First-principles data

| Formula | Space group | Case | experimental value | Theory | Remark | Result |
|---|---|---|---|---|---|---|
| ordered NbSe0.5S0.5 | P-6m2 | - | - | PBEsol | - | ρ_calc 7.627 g/cm³; mean NN distance 2.525 Å; cell parameter a 3.309 Å; unit-cell parameter c 6.816 Å; ⟨dNN⟩ (Nb site, 6-fold coordination) 2.561 Å |
| AlGa2N3 | Imm2 | - | - | PBEsol | - | softest optical mode frequency at q = 0 (negative if unstable) 173.5 1/cm; average high-frequency dielectric constant 5.439; directionally averaged long-wavelength refractive index 2.332 |
| silicon-XII | - | - | Si (diamond cubic, Fd-3m): highest zone-centre phonon = 520 cm⁻¹ (single crystal, micro-Raman) | PET-OMAD-S (machine-learned potential) | without LO-TO splitting | highest-frequency Γ mode without LO–TO splitting 487 1/cm |
| TiSiO4 | P2 | - | - | HSE03 | - | calculated band-gap energy 5.2 eV |
| α-Si3N4 | P31c | - | volume = 10.49 Å³/atom (diffraction) | PBEsol | - | mean atomic volume 11 Å^3/atom |
| 1T-hafnium diselenide | - | under +2.4% shear between [11-20] and [0001] | - | PBE+D3(BJ) | without LO-TO splitting | highest-frequency Γ mode without LO–TO splitting 220 1/cm |
| tungsten disulphide (WS2) | P63/mmc | -1.2% [11-20] uniaxial strain | unstrained WS2 (P63/mmc): density = 7.725 g/cm³ (single crystal, X-ray density, X-ray diffraction); unstrained WS2 (tungstenite, P63/mmc): a = 3.154, c = 12.362 Å | PBE+D3(BJ) | - | unit-cell parameter c 12.14 Å; ρ_calc 7.953 g/cm³; mean NN distance 2.402 Å; d_min(W–first shell) 2.402 Å; first-shell W bond distance (max.) 2.411 Å; average transverse strain 0.198 % |
| Li3MgO16V8 | Cm | - | - | PBE+U | - | magnetic moment per atom 0.5 μ_B/atom |
| BaCaZr2O6 | P4/mmm | on the lattice of SrCaZr2O6 | - | PBEsol | doubtful | hole eff. mass (directional harmonic avg.) 1.186 mₑ |
| ordered Ge0.5Sn0.5S | P4mm | - | - | LDA | - | mean atomic volume 21 Å^3/atom |
| Mo2SeS3 | - | sheet, +1.6% uniaxial strain along a shortest lattice vector | - | PW91 | - | ionisation energy 5.8 eV |
| CCrPTi | Pm | - | - | r²SCAN | - | density of states within about 0.4 eV of the Fermi energy 0.627 states/eV per atom |